{"formula": "Tl3SCl", "sg": "C2/m", "case": "Pb replacing Tl (PbTl) (next to 3 S), 1 of 18 replaced", "xc": "LDA", "remark": "doubtful: it includes the strain energy of another functional's geometry", "energy of substitution [eV]": 0.08}
{"formula": "CaAgAsO4", "sg": "Cmcm", "case": "neutral O-site vacancy (VO) (site 2 of 2), 28-atom supercell, referenced to the pure elements", "xc": "HSE06", "formation energy E_f [eV]": 3.01}
{"formula": "ordered Ba0.5Ca0.5RhGe", "sg": "P4mm", "case": "neutral antisite Ge on the Rh sublattice (GeRh), 24-atom supercell, referenced to the pure elements", "xc": "PBEsol", "formation energy E_f [eV]": 1.77}
{"formula": "Sc4Ru3Si", "sg": "P4/mmm", "case": "(110) surface, slab thickness = 11.4 Å", "xc": "r2SCAN", "work function φ [eV]": 4.12}
{"formula": "NbIr3", "sg": "Pm-3m", "xc": "BLYP", "remark": "doubtful: it includes the strain energy of another functional's geometry", "heat of formation [eV per atom]": -0.58}
{"formula": "Y3RhPd2InSn2", "sg": "Amm2", "case": "(010) surface, slab thickness = 19.9 Å", "xc": "r2SCAN", "work function φ [eV]": 3.38}
{"formula": "RhAu4", "sg": "I4/m", "xc": "PET-OMat-S (machine-learned potential)", "GH [GPa]": 27.08, "E_VRH [GPa]": 76.69, "elastic stiffness c11 [GPa]": 184.4, "elastic stiffness c12 [GPa]": 133.2, "elastic stiffness c13 [GPa]": 141.2, "elastic stiffness c33 [GPa]": 172.9}
{"formula": "Sc3Ni8In", "sg": "R3m", "case": "neutral Ni vacancy (site 1 of 4), 36-atom cell", "xc": "r2SCAN", "density of states within about 0.4 eV of the Fermi energy [states/eV per atom]": 0.785}
{"formula": "PtAuAg10", "sg": "Cm", "xc": "EAM (force field)", "B0 [GPa]": 107}
{"formula": "Cu2CdSiS2Te2", "sg": "Fmm2", "xc": "PET-OMat-S (machine-learned potential)", "GH [GPa]": 22.23, "E_VRH [GPa]": 58.80, "Poisson's ratio νH in the Hill approximation": 0.323, "longitudinal wave velocity of the polycrystalline aggregate [km/s]": 4.077, "S-wave velocity of the polycrystalline material [km/s]": 2.086, "Debye temperature ΘD from the average sound velocity [K]": 241.7}
{"formula": "beta-SrHN", "case": "(010) surface, slab thickness = 9.7 Å", "xc": "PBEsol", "electron affinity [eV]": 1.67}
{"formula": "Ti3Co2Cu", "sg": "P-3m1", "xc": "SevenNet-l3i5 (machine-learned potential)", "remark": "without LO-TO splitting", "highest phonon wavenumber at q = 0 (without LO–TO splitting) [cm⁻¹]": 189}
{"formula": "Zr6GeBi2", "sg": "P-62m", "xc": "HSE06", "remark": "doubtful: it includes the strain energy of another functional's geometry", "heat of formation [eV per atom]": -0.64}
{"formula": "CsB3H3", "sg": "Fm-3m", "xc": "r2SCAN", "lattice parameter a [angstrom]": 9.565, "expt.": "a = 9.564 Å (crystal structure determination)"}
{"formula": "keatite (silicon dioxide)", "sg": "P43212", "case": "Cr replacing Si (CrSi) (site 1 of 2), 1 of 12 replaced", "xc": "LDA", "total magnetic moment per cell [Bohr magnetons]": 2.001, "largest local magnetic moment (spin contribution) [Bohr magnetons]": 1.699}
{"formula": "V4NiPd2", "sg": "Cmmm", "xc": "PBEsol", "mean atomic volume [A^3/atom]": 13.3}
{"formula": "Ca2Rh3NiGa4", "sg": "P-4m2", "case": "neutral antisite Ga on the Rh sublattice (GaRh) (4-fold site), simulation box of 30 atoms", "xc": "rMS-RPBEl", "density of states within about 0.4 eV of the Fermi energy [states/eV per atom]": 0.463}
{"formula": "beta-lutetium disilicate", "case": "Cr replacing Si (CrSi), 1 of 6 replaced", "xc": "r2SCAN", "total magnetic moment per cell [Bohr magnetons]": 2}
{"formula": "Rb2VAs2", "sg": "Ibam", "case": "Bi replacing vanadium (Bi_V), 1 of 6 replaced", "xc": "r2SCAN", "computed widest gap in the density of states around EF [eV]": 0.332, "computed energy gap between occupied and unoccupied states [eV]": 0.288}
{"formula": "Cu3Au-type Mn3Sb", "case": "(111) surface, slab thickness = 8.7 Å", "xc": "rev-vdW-DF2", "density of states within about 0.2 eV of the Fermi energy [states/eV per atom]": 1.373, "near-EF spin polarization [%]": -29.06, "largest local magnetic moment (spin contribution) [Bohr magnetons]": 2.974}
{"formula": "ordered AlP0.75As0.125Sb0.125", "sg": "Amm2", "xc": "GW (G₀W₀@PBE)", "computed widest gap in the density of states around EF [eV]": 1.520, "computed energy gap between occupied and unoccupied states [eV]": 1.520}
{"formula": "CrCuAl", "sg": "P4/nmm", "case": "(100) surface, 8.8 Å film", "xc": "HSE06", "computed Eg [eV]": 0.00}
{"formula": "neptunium diarsenide (NpAs2)", "sg": "P4/nmm", "xc": "r2SCAN", "density of states within about 0.4 eV of the Fermi energy [states/eV per atom]": 0.642, "near-EF spin polarization [%]": 37.64, "largest local magnetic moment (spin contribution) [Bohr magnetons]": 3.026, "expt.": "ordered moment = 1.45 μB (single crystal, for Np, ferromagnetic phase below 18 K, moments along c, neutron diffraction)"}
{"formula": "Pd4In3", "sg": "R-3", "case": "Zn replacing In (ZnIn), 1 of 12 replaced", "xc": "r2SCAN+rVV10", "density of states within about 0.4 eV of the Fermi energy [states/eV per atom]": 0.365}
{"formula": "ZrNi2Si", "case": "(10-10) slab, ~10 Å thick, indexed on the ordered crystal's axes", "xc": "optB88-vdW", "density of states within about 0.2 eV of the Fermi energy [states/eV per atom]": 0.791}
{"formula": "MgZn5SSe5", "sg": "Pm", "xc": "HSE06", "average nearest-neighbor distance around Se (CN = 4) [angstrom]": 2.479}
{"formula": "ordered Cd0.2Zn0.8S0.6Te0.4", "sg": "Imm2", "case": "(010) surface, slab thickness = 8.1 Å", "xc": "optPBE-vdW", "ionization potential (IP) [eV]": 5.10}
{"formula": "NiTeO2", "sg": "R-3m", "case": "F replacing O (FO), 1 of 16 replaced", "xc": "PBEsol", "density of states within about 0.4 eV of the Fermi energy [states/eV per atom]": 0.490, "near-EF spin polarization [%]": -3.91, "total magnetic moment per cell [Bohr magnetons]": 0.147, "largest local magnetic moment (spin contribution) [Bohr magnetons]": 1.374}
{"formula": "Ba2RhCu2", "sg": "R-3m", "case": "Zn replacing Cu (ZnCu), 1 of 14 replaced", "xc": "HSE12", "density of states within about 0.4 eV of the Fermi energy [states/eV per atom]": 0.551}
{"formula": "Ti6ZnBi", "sg": "Pm-3", "case": "Ge replacing Bi (GeBi), 1 of 4 replaced", "xc": "PET-OMAD-S (machine-learned potential)", "energy of substitution [eV]": -1.26}
{"formula": "MnGa2O4", "sg": "C2/m", "case": "(110) surface, 8.6 Å film", "xc": "N12", "remark": "not the ground state; doubtful: it includes the strain energy of another functional's geometry", "surface energy per unit area [J m-2]": 0.82}
{"formula": "In4GaTe3Se2", "sg": "R3m", "case": "(010) surface, 6.3 Å film", "xc": "PBEsol", "surface energy per unit area [J m-2]": 0.35}